Formula, Symmetry, Case, Method, Remark, Result, lab value
open-framework Si (Si24), Cmcm, -, r2SCAN, -, atomic volume 21.7 A^3/atom, Si (Fd-3m): volume 20.02 Å³/atom (diffraction)
CoPdSn4, "P4/mmm, #123", -, MACE-MPA-0 (machine-learned potential), -, isotropic shear modulus μ (Hill approximation) 27.85 GPa; E_VRH 74.82 GPa; elastic constant C11 114.1 GPa; elastic constant C12 69.95 GPa; elastic constant C13 53.67 GPa; elastic constant C33 132.2 GPa, -
W3S5Se, -, ultrathin sheet, BLYP, doubtful, conduction band minimum below the vacuum level 3.49 eV, -
cubic sodium magnesium fluoride, -, -, LDA, -, atomic volume 11.4 A^3/atom, "NaMgF3 (Pnma): volume 11.18 Å³/atom (150 K, diffraction)"
InScAl2O6, "P21/c, #14", -, PET-MAD-S 1.6 (machine-learned potential), without LO-TO splitting, highest optical phonon frequency at Γ 807 cm-1, -
Sc3In2Al3N8, "Cm, #8", ordered Cm structure with 67% unlike-atom pairs, PBEsol, -, theoretical band gap 1.63 eV, -
Na3CrCo2O6, "C2/m, #12", -, r2SCAN, -, total magnetic moment per atom 0.25 μB/atom, -
PdCoOSe, "R3m, #160", -, vdW-DF-C09, -, formation energy per atom -0.37 eV atom⁻¹, -
SbMoN, "P4/nmm, #129", -, LDA, -, DOS within ~0.2 eV of EF 0.284 states/eV per atom, -
WZ aluminum arsenide, -, -, GW (G₀W₀@PBE), -, theoretical minimum direct band gap 2.689 eV, AlAs (F-43m): smallest direct gap 3.13 eV (Γ point)
wurtzite beryllium selenide, -, -, PBE, -, theoretical band gap 3.31 eV, BeSe (F-43m): band gap 4.2 eV
MgSc2GeO6, "P21/c, #14", -, MACE-MPA-0 (machine-learned potential), without LO-TO splitting, highest optical phonon frequency at Γ 662 cm-1, -
ordered Hf0.5Zr0.5C, "P4/mmm, #123", -, LDA, -, atomic volume 12.2 A^3/atom, -
Ti2NbTa2C5, "R3m, #160", "+1% (10-10) biaxial strain, out-of-plane dimension fixed", PBE, -, average distance from each atom to its closest neighbor 2.214 Å; shortest Ti nearest-neighbour distance 2.188 Å; longest Ti bond length in the first coordination shell 2.233 Å, -
ZnGeI4, -, sheet, PBE, -, ionization potential (IP) 5.97 eV, -
ordered Pd2Ge0.5Si0.5, "P-6m2, #187", 2.5 GPa, LDA, -, DOS within ~0.2 eV of EF 0.459 states/eV per atom, -
NaNbWO6, "Imma, #74", -, AM05, doubtful: it includes the strain energy of another functional's geometry, formation energy per atom -2.34 eV atom⁻¹, -
ordered In0.5Al0.5, "R-3m, #166", 4 GPa, PBEsol, -, volume strain εV -5.960 %, -
Ba2PbSnO6, "P4/mmm, #123", "+1.5% [100] uniaxial strain, lateral dimensions fixed", PBEsol, doubtful, DOS within ~0.2 eV of EF 0.060 states/eV per atom, -
TiW, "Cmmm, #65", +2.4% [010]/[100] shear strain, PBEsol, -, DOS within ~0.2 eV of EF 1.352 states/eV per atom; average vF 4.148 10⁵ m/s; strain energy per atom 2.158 meV per atom; shear stress τ 1.877 GPa, -
ordered Sn0.5Ge0.5O, "P4/nmm, #129", (001)-plane biaxial strain: +1.5%, r2SCAN+rVV10, -, atomic volume 15.7 A^3/atom, -
PtZrTiS6, -, ultrathin sheet, PBE, -, formation energy per atom -1.02 eV atom⁻¹, -
ordered Hf0.25Zr0.75S2, -, ultrathin sheet, AM05, -, theoretical minimum direct band gap 1.020 eV, -
Au2CoAl, "P3m1, #156", 2.5 GPa, BLYP, -, DOS within ~0.2 eV of EF 0.626 states/eV per atom; average vF 3.881 10⁵ m/s; near-EF spin polarization -33.44 %; max. atomic spin moment ms 1.006 μB, -
tungsten trisulfide, "P6/mmm, #191", -, PBE, -, DOS within ~0.4 eV of EF 0.516 states/eV per atom, -
Ta2NbSbO10, "Pm, #6", -1% uniaxial deformation along [100], PBE, -, lattice parameter along the a axis 3.854 Å; lattice parameter b 3.880 Å; length of lattice vector c 13.15 Å; ρ_calc 6.219 g/cm^3; average distance from each atom to its closest neighbor 1.925 Å; shortest Ta nearest-neighbour distance 1.869 Å, -
CoAg, "P-3m1, #164", -, EAM (force field), -, atomic volume 14.3 A^3/atom, -
zinc-blende NbN, F-43m, -, revPBE, doubtful: it includes the strain energy of another functional's geometry, relative energy E_rel vs. the WC-type polymorph 396.9 meV per atom, -
HfTaNb2N4, C2/m, -1% uniaxial strain along [100], PBE, -, theoretical band gap 0.00 eV, -
Zr2TiPtSi4, "Pm, #6", (001)-plane biaxial strain: +1%, SCAN, -, DOS within ~0.2 eV of EF 0.451 states/eV per atom, -
C, R-3, -, HSE06, -, theoretical minimum direct band gap 6.029 eV, "C (diamond, Fd-3m): smallest direct gap 7.3 eV (298 K)"
Ga3AlO6, Cm, -0.8% biaxial strain in the (100) plane, PBE, -, atomic volume 10.6 A^3/atom, -